At the r2SCAN+rVV10 level, Na₂NiTe₂ in No. 71 (nonmagnetic calculation) shows a theoretical least direct gap of 0.67 eV.
At the r2SCAN level, Cu₁₂ZnAl₂GeS₁₆ in No. 121 shows a volume of 17.9 Å³/atom.
According to r2SCAN, xenotime-type ScPO₄ has a formation energy of -3.17 eV/atom.
According to r2SCAN, Li₈Mg₄Hg₃ZnP₈ in No. 115 has a formation energy of -0.65 eV/atom.
At the HSE06 level, Cu2ZnSiTe3S in Cm shows a theoretical band gap of 1.11 eV.
At the r2SCAN level, KLi₂Ba₄Ru₂H₁₅ in No. 164 shows a bulk modulus of 37 GPa.
According to HSE06, CdZnI₄ in No. 110 has a theoretical band gap of 3.64 eV.
According to Boltzmann equation in PET-MAD, on a structure that the potential relaxed and DFT didn't, Be₃HgPo₄ in No. 215 (temperature: 300) has a mean lattice thermal conductivity at 300 K by the Boltzmann equation in a learned potential of 4.18 W/(m K), a lattice thermal conductivity in its best direction at 300 K by the Boltzmann equation in a learned potential of 4.18 W/(m K), a lattice thermal conductivity in its worst direction at 300 K by the Boltzmann equation in a learned potential of 4.18 W/(m K), a ratio of the best direction's lattice thermal conductivity to the worst's at 300 K by the Boltzmann equation in a learned potential of 1.00, a mean lattice thermal conductivity with one isotope of each element at 300 K by the Boltzmann equation in a learned potential of 4.19 W/(m K) and a mean width of the phonons, as a share of their frequency, at 300 K by the Boltzmann equation in a learned potential of 1.84 %.
At the r2SCAN+rVV10 level, Ac₂PbSe in No. 123 shows a formation energy of -1.49 eV/atom.
According to HSE06, Cs₄B₆Bi₃Sb₈ in No. 196 has a magnetic moment of 0.00 μB/atom.
According to AMSET without the carriers' screening of phonons (r2SCAN's bands fitted to HSE06's, with spin-orbit coupling), SnGeTe₂ in No. 160 (temperature: 600, bands: hse06, carriers: electrons, doping: 19) has a share of polar phonons in the pure crystal's scattering of electrons at 600 K of 71 %, a rate at which polar phonons scatter electrons in the pure crystal at 600 K of 38.2 per ps, a conductivity with 10¹⁹ electrons per cm³ at 600 K by AMSET of 136 S/cm and a Seebeck coefficient with 10¹⁹ electrons per cm³ at 600 K by AMSET of -362 μV/K.
According to r2SCAN, Ba3SrGa3Al3O12Te in R3 has a formation energy of -2.81 eV/atom.
When CaIn2O4 (orthorhombic, Pnma) is measured, the band gap is 3.88 eV (powder, diffuse reflectance). According to HSE06, CaIn₂O₄ in No. 227 has a theoretical band gap of 3.56 eV.
At the r2SCAN+rVV10 level, Ta₂PtSe₂ in No. 139 shows a shear modulus of 37 GPa and a Young's modulus of 97 GPa.
According to r2SCAN+rVV10, Cu₂In₄Se₇ in No. 5 has a density of 5.62 g/cm³, an energy above competing phases of -3 meV/atom and a cohesive energy of 3.50 eV/atom.
According to r2SCAN, Na₂SrN₆ in No. 71 has a spin polarisation of the current, negative for the minority spin of -10 %, a lowest plasma frequency of any direction of 1.98 eV, a highest plasma frequency of any direction of 3.31 eV, a resistivity times mean free path of 24.2 10⁻¹⁶ Ω m², a resistivity times mean free path, along the best axis of 16.0 10⁻¹⁶ Ω m² and a resistivity times mean free path, along the worst axis of 42.7 10⁻¹⁶ Ω m².
According to r2SCAN, PdO₂ in No. 227 has a shear modulus of 47 GPa and a Young's modulus of 120 GPa.
According to r2SCAN+U, MnPt₃O₆ in No. 65 has a theoretical band gap of 0.49 eV.
At the r2SCAN level, Ba₂WO₄ in No. 139 shows a shear modulus of 60 GPa and a Young's modulus of 155 GPa.
According to r2SCAN, MAX-phase Zr₂GaC has a volume of 17.0 Å³/atom.
At the HSE06 level, Cs₃LiMgSe₂I₂ in No. 119 shows a theoretical band gap of 4.04 eV.
According to r2SCAN, the (210) surface of LuHfAu₄ in No. 123 has a surface energy of 1.55 J/m2.
According to r2SCAN, Bi₃SbAs₂ in No. 36 has a magnetic moment of 0.00 μB/atom.
According to r2SCAN+U, Cu₂ZnO₃ in No. 119 has a formation energy of -1.08 eV/atom.